Computed values

According to HSE06, NiWO4 in P2/c (+1.5% uniaxial strain along [010]) has an a of 4.590 Å, a lattice parameter b of 5.759 Å, a c of 4.900 Å, a theoretical density of 7.859 g/cm³, an avg. NN distance rNN of 1.873 Å and a shortest bond length from O to its first coordination sphere of 1.797 Å. Measurements on NiWO4 (P2/c) find a = 4.6, b = 5.666, c = 4.912 Å (powder X-ray diffraction, on the paper's own axes).
According to PBEsol, Ti2CrPt9 in P4/mmm (-3% biaxial strain parallel to (110)) has an a of 3.890 Å, a c of 11.32 Å, a theoretical density of 18.49 g/cm³, an avg. NN distance rNN of 2.666 Å, a shortest bond length from Pt to its first coordination sphere of 2.666 Å and a largest Pt–ligand distance in the first coordination shell of 2.833 Å.